Simulation summary

[PET-OMat-S (machine-learned potential)] Na2Zn2CSe (space group P4mm), uniaxially strained by +3% along [110]: volume = 18.6 Å³ per atom
[PBE+D3(BJ)] ordered Zr0.5Ti0.5SSe (space group P3m1), (0001) plane strained biaxially by -3%: volume = 20.2 Å³ per atom
[DFT-PBE] Ag3Ga4 (space group Amm2): volume = 18.5 Å³ per atom
[PET-OMAD-S (machine-learned potential)] TaSi5Ge6 (space group Pmm2): volume = 21.9 Å³ per atom
[DFT (LDA)] SnCd3Se2Te2 (space group P4mm): volume = 25.2 Å³ per atom
[DFT-PBE] PrHg2 (space group P6/mmm) (remark: not the ground state): volume = 25.8 Å³ per atom
[DFT-PBE] InCuTa2O6 (space group R32): volume = 12.5 Å³ per atom
[CHGNet 0.3.0+D3(BJ) (machine-learned potential)] ordered ZrSn0.5Si0.5O4 (space group I-4m2): volume = 12.4 Å³ per atom
[PW91] Cs2GeI6 (space group Fm-3m), uniaxially strained by -3.6% along [110]: volume = 43.8 Å³ per atom
[PET-MAD-S 1.6 (machine-learned potential)] HfZrTiN3 (space group P3m1), (0001) plane strained biaxially by +2.4%: volume = 11.5 Å³ per atom
[DFT (LDA)] HgSnSTe (space group P4/mmm): volume = 25.2 Å³ per atom
[DFT-PBEsol] Mg3CdSnSiO8 (space group R3m): volume = 11.1 Å³ per atom
[PBE+D3(BJ)] In6AlAs4Sb3 (space group Imm2), (001) plane strained biaxially by +0.5%: volume = 30.8 Å³ per atom
[DFT-PBEsol] PtCo2Si6 (space group Immm): volume = 13.5 Å³ per atom
[WC] ordered Ga0.5Al0.5N (space group P3m1): volume = 11.0 Å³ per atom
[DFT-PBEsol] WSiC2 (space group P3m1): volume = 11.4 Å³ per atom
[DFT-PBE] Ga2CO (space group P3m1): volume = 12.8 Å³ per atom
[EAM (force field)] TaW2Mo3 (space group Pm), uniaxially strained by +0.75% along [100]: volume = 16.1 Å³ per atom
[MACE-MPA-0+D3(BJ) (machine-learned potential)] ordered Mg0.25Zn0.75O (space group P3m1), (10-10) plane strained biaxially by -2.25%: volume = 11.8 Å³ per atom
[DFT-PBEsol] W5GeSi2 (space group Ima2): volume = 14.4 Å³ per atom
[DFT-PBE] RhNi2Al6 (space group C2/m), at 15 GPa: volume = 14.4 Å³ per atom
[DFT-PBE] Zr4AlN3 (space group P6_3/mmc): volume = 14.3 Å³ per atom
[DFT-PBEsol] Na2KIrF6 (space group Fm-3m): volume = 17.1 Å³ per atom
[PET-OMat-S (machine-learned potential)] ordered Cd0.5Zn0.5Te0.25Se0.75 (space group Fmm2): volume = 28.1 Å³ per atom
[DFT-PBEsol] orthorhombic Ba2LaCu3O7, at 7.5 GPa: volume = 12.8 Å³ per atom
[DFT-PBEsol] Sn2GeS3 (space group P-3m1): volume = 22.0 Å³ per atom
[PET-OMat-S (machine-learned potential)] Ca2ZnO3 (space group Immm), (001) plane strained biaxially by +1.2%: volume = 13.0 Å³ per atom
[DFT-PBEsol] AgCu2Al (space group P3m1), at 2.5 GPa: volume = 13.3 Å³ per atom
[DFT-PBE] ordered HgSe0.5Te0.5 (space group P3m1) (remark: doubtful): volume = 33.8 Å³ per atom
[DFT-PBEsol] MgCd2Zn3O6 (space group Cm): volume = 13.2 Å³ per atom
[DFT-PBE] alpha-AlF3 (space group R-3c), +3% biaxial strain in the (0001) plane: volume = 12.2 Å³ per atom [observed: unstrained AlF3 (R-3c): volume 10.90 Å³/atom (diffraction)]
[DFT-PBE] NaAuF4 (space group I4/mcm), (110) plane strained biaxially by +1%: volume = 15.2 Å³ per atom [observed: unstrained NaAuF4 (I4/mcm): volume 13.90 Å³/atom (diffraction)]